GeSi₃ (R3m), carbon replacing germanium (C_Ge) (site 2 of 4), sublattice concentration 1/12 by PET-OMAD-S (machine-learned potential) -> substitution energy E_sub 1.0 eV
Ge₄TeSe₃ (R3m), bismuth replacing tellurium (Bi_Te), sublattice concentration 1/4 by PET-OMat-S (machine-learned potential) -> substitution energy E_sub 1.0 eV
hcp Gd (P63/mmc) by PBEsol (remark: doubtful) -> density of states within about 0.2 eV of the Fermi energy 1.755 states/eV per atom, degree of spin polarisation around EF -29.67 %
TiSiC₂ (P3m1), (112̄0)-oriented surface, 8.0 Å thick film by revPBE -> EA 3.5 eV
beta-BiI (C2/m), Se substituting for I (site 2 of 2), 1 in 12 by PBE+D3(BJ) (remark: doubtful) -> substitution energy E_sub 0.9 eV
Ca2TiGeN4 (I-4) by LDA -> formation energy -1.3 eV per atom
Ga₃Al₂P₅ (Cm), (0 1 0)-oriented surface, 5.7 Å thick film by PET-OMat-S (machine-learned potential) -> surface energy 0.9 J/m2
Hg₃SeTe₂ (P3m1), (112̄0)-oriented surface, 4.5 Å thick film by PBEsol -> EA 3.9 eV
LiAlSi (P4/nmm) by r2SCAN+D3(BJ) -> density of states within about 0.2 eV of the Fermi energy 0.091 states/eV per atom
GeSiO4 (P-421m), (100) surface, 4.4 Å film by PBEsol -> ionization energy 7.8 eV
Ga3InO6 (P1) by HSE06@PBE -> calculated VBM–CBM gap 3.2 eV [measured: (In0.25Ga0.75)2O3 (alloy): band gap 4.55 eV (film)]
Ga₂NP (P3m1), (112̄0)-oriented surface, 7.1 Å thick film by PBEsol -> ionization energy 5.4 eV
Li2CrO3 (C2/c), (001) surface, 9.3 Å film by PBE -> mean NN distance 1.815 Å, film thickness t from the outermost nuclear positions 8.792 Å, shortest interatomic contact 1.693 Å
RuRhCoAl₃ (Amm2), (0 1 0)-oriented surface, 10.3 Å thick film by PBEsol -> calculated VBM–CBM gap 0.0 eV
HfTiMo₂Si₄ (Pm), neutral hafnium-on-titanium antisite defect (Hf_Ti), 32 atoms per supercell by r²SCAN -> average nearest-neighbor outward relaxation at the defect site 0.070 Å
HfZr2N3 (Immm), (010) surface, 9.1 Å film by r²SCAN (remark: doubtful: it includes the strain energy of another functional's geometry) -> surface energy 1.6 J/m2
Al₅GaN₆ (P3m1) by PBEsol -> cell parameter a 3.125 Å, c 15.07 Å
orthorhombic PtSi (Pnma), -2% biaxial strain in the (001) plane by PBEsol -> cell parameter a 5.473 Å, unit-cell parameter b 3.535 Å, c 6.034 Å [measured: PtSi (Pnma): a = 5.61, b = 3.6, c = 5.95 Å (powder, X-ray diffraction, on the paper's own axes)]
GeSi₃O₈ (Pmmm), neutral silicon vacancy (V_Si) (site 2 of 3), 36-site supercell, all Δμ = 0 relative to the elemental phases by MACE-MPA-0+D3(BJ) (machine-learned potential) -> defect formation energy 13.9 eV
α-CdSO4 (Pmn21), Ag substituting for Cd, 1 in 4 by r²SCAN (remark: doubtful: it includes the strain energy of another functional's geometry) -> substitution energy E_sub 3.4 eV
Li₂TaNbO₆ (R3) by LDA (remark: doubtful: it includes the strain energy of another functional's geometry) -> LiNbO₃–LiTaO₃ mixing energy (R3c endmembers as reference) 1.463 meV/atom
Sn₂Si₃C₅ (Cm), neutral silicon-on-tin antisite defect (Si_Sn) (site 1 of 2), 30 atoms per supercell by PBEsol+D3 -> calculated widest DOS gap near the Fermi level EF 1.073 eV, calculated E_gap (HOMO-LUMO) 1.073 eV
TaTiSi₂ (Cmmm), neutral silicon vacancy (V_Si), 32 atoms per supercell by PBE -> average nearest-neighbor outward relaxation at the defect site -0.049 Å, largest atomic shift in the host crystal 0.195 Å
InAlPSb (R3m), neutral Sb-on-P antisite, 28-atom cell, from the pure elements by AM05 (remark: doubtful: it includes the strain energy of another functional's geometry) -> defect formation energy 0.4 eV
Ge₃Si (P3m1), (112̄0)-oriented surface, H-terminated 6.0 Å slab by HSE06 -> calculated VBM–CBM gap 2.6 eV
SiGe₇ (P4̄3m) by LDA -> G_Hill 56.34 GPa, Hill Young's modulus EH 135.5 GPa, ΔH_mix from the Fd3̄m end members Si and Ge 6.034 meV/atom, polycrystalline Poisson's ratio ν (Hill average) 0.203, Vickers hardness predicted by an empirical model 8.507 GPa, longitudinal sound speed in the polycrystalline material 5.402 km/s
Si₄C₃Ge (P6₃mc), neutral silicon-on-carbon antisite defect (Si_C), 32 atoms per supercell by PBEsol -> average nearest-neighbor outward relaxation at the defect site 0.258 Å, largest atomic shift in the host crystal 0.398 Å
CrSi2-type HfSn₂, (0001)-oriented surface, 5.1 Å thick film by PBE (remark: doubtful: it includes the strain energy of another functional's geometry) -> surface energy 1.0 J/m2
alpha-NaHg, cadmium replacing sodium (Cd_Na) (14-fold site), 25% Cd-doped by LDA (remark: doubtful: it relaxed to a cell whose proportions differ from the given one's by over 8%) -> density of states within about 0.4 eV of the Fermi energy 0.320 states/eV per atom
Ti₂CN (R3̄m) by r²SCAN -> density of states within about 0.4 eV of the Fermi energy 0.304 states/eV per atom
InAlSb₂ (P3m1) by r²SCAN -> cell parameter a 4.486 Å, c 7.403 Å, crystallographic density Dx 4.958 g/cm3, mean NN distance 2.719 Å, shortest interatomic contact 2.681 Å
Y₃Hf₃CoHg₂ (Amm2), neutral yttrium-on-hafnium antisite defect (Y_Hf) (next to 2 Co), 27-site supercell, all Δμ = 0 relative to the elemental phases by PET-OMat-S (machine-learned potential) -> defect formation energy 0.1 eV